Simulation summary

Experiment gives unstrained CaSi (Cmcm) a volume of 24.22 Å³/atom (diffraction).
Q: What does SevenNet-0 (machine-learned potential) give for CrB-type CaSi (-3% [100] uniaxial strain)?
A: The V/N is 23.4 Å3/atom.

Task: estimate the r²SCAN result for CsRbAuCl (R3m).
Answer: V/N 42.1 Å3/atom

Task: estimate the HISS result for ZnNiNa2O4 (P2/m, #10) (+2.4% [100] uniaxial strain).
Answer: V/N 10.0 Å3/atom

Task: estimate the PBEsol result for SnAgAu2 (P4/mmm, #123).
Answer: V/N 18.7 Å3/atom

When PbNb3 (Pm-3n) is measured, the volume is 18.30 Å³/atom (diffraction).
Task: estimate the r²SCAN result for PbNb3 (Cmcm, #63).
Answer: V/N 19.5 Å3/atom

Task: estimate the r2SCAN+rVV10 result for BiPb2Zn2AsSb2 (P1, #1).
Answer: V/N 31.4 Å3/atom

Task: estimate the PBEsol result for Pb5SeTe4 (C2/m, #12) ((010)-plane biaxial strain: +1%).
Answer: V/N 32.8 Å3/atom

Task: estimate the r²SCAN result for CdSiF6 (Fm-3m, #225).
Answer: V/N 14.9 Å3/atom

Q: What does r²SCAN give for Al2InNP2 (Imm2, #44)?
A: The V/N is 18.3 Å3/atom.

Q: What does AM05 give for NiMoTi2 (Cmmm, #65)?
A: The V/N is 14.2 Å3/atom.

Q: What does PBEsol give for PdBa (R-3m, #166)?
A: The V/N is 36.5 Å3/atom.

Task: estimate the MACE-MPA-0 (machine-learned potential) result for Cd2Nb (P6/mmm, #191).
Answer: V/N 19.0 Å3/atom

In experiments on unstrained SiO2 (C2221), the volume is 15.08 Å³/atom (diffraction).
Q: What does LDA give for orthorhombic tridymite (SiO2) (C2221, #20) (-2% [001] uniaxial strain)?
A: The V/N is 14.4 Å3/atom.

Task: estimate the r2SCAN+D3(BJ)-ATM result for Zn2HfO4 (Cmmm).
Answer: V/N 11.8 Å3/atom

Task: estimate the PBEsol result for Al2CaTe2Se2 (Pnc2, #30).
Answer: V/N 27.3 Å3/atom

Q: What does MS1 give for Al4InSb3As2 (I-4m2, #119)?
A: The V/N is 28.2 Å3/atom.